Simulation summary

1. HfNbSi₂ (hafnium niobium silicide) (No. 47): MACE-MPA-0 (machine-learned potential) cell volume per atom 17 Å³/atom
2. CoPdNi (P-3m1): PBE net spin moment 0.9 μB/atom
3. ordered Ge₀.₅Si₂.₅N₄ (No. 6), under +2.25% shear between [010] and [001]: GFN1-xTB (tight binding) theoretical band-gap energy 3.9 eV
4. IrCo₂ intermetallic (No. 71), under biaxial strain of +4.5% in the (010) plane: revPBE net spin moment 0.0 μB/atom
5. HfZrCrN₃ (hafnium zirconium chromium nitride) (No. 156): PBEsol average DOS within approximately ±0.4 eV of the Fermi level 0.307 states/eV per atom, largest single-site spin moment (m_max) 1.956 μB
6. Ge2P2Te, sheet, +2.4% biaxial strain in its plane: MACE-MPA-0 (machine-learned potential) (remark: without LO-TO splitting) maximum zone-center phonon frequency (no LO-TO splitting) 302 cm⁻¹
7. CGe₂Si (No. 156), pressurized to 1.5 GPa: rev-vdW-DF2 cell volume per atom 16 Å³/atom
8. CoNi₂Pd intermetallic (No. 156): EAM (force field) bulk modulus 152 GPa
9. Sn5SSe2Te2 (Imm2): PET-MAD-S 1.6 (machine-learned potential) (remark: without LO-TO splitting) maximum zone-center phonon frequency (no LO-TO splitting) 184 cm⁻¹
10. PbSi₃ (lead silicide) (No. 115), constrained to the SnSi₃ lattice: r2SCAN average DOS within approximately ±0.2 eV of the Fermi level 0.038 states/eV per atom
11. Cu3Ga (Pm-3m): r2SCAN cell volume per atom 12 Å³/atom
12. bcc Ni, pressurized to 2.5 GPa: LDA lattice parameter a 2.709 Å, ρ 9.803 g/cm3, average nearest-neighbor distance 2.346 Å, shortest Ni nearest-neighbour distance 2.346 Å, longest center-to-vertex distance in the Ni coordination polyhedron 2.346 Å, ΔV/V0 -0.949 %; vs measured: Ni (Fm-3m) at ambient pressure: density = 8.9 g/cm³ (fibre); Ni (Im-3m): a = 2.82 Å (film, 3.5 nm, grazing-angle XRD)
13. ordered Ga₀.₅Al₀.₅Sb₀.₂₅As₀.₇₅ (No. 115): PET-OMAD-S (machine-learned potential) (remark: without LO-TO splitting) maximum zone-center phonon frequency (no LO-TO splitting) 355 cm⁻¹
14. Br₆CdGe, 2D slab: HSE06@PBE IP 7.8 eV
15. Li6O2ClBr (P4/mmm), +2.4% uniaxial strain along [001]: PBEsol+D3(BJ) theoretical band-gap energy 4.5 eV
16. rock-salt InN (Fm-3m), on the lattice of ScN: LDA ν_VRH 0.299, polycrystalline longitudinal sound velocity 7.484 km s⁻¹, transverse sound velocity vt of the polycrystalline aggregate 4.006 km s⁻¹, Debye temperature ΘD from the average sound velocity 601.3 K; vs measured: unstrained InN (wurtzite, P63mc): Debye temperature = 660 K (calorimetric, calorimetry)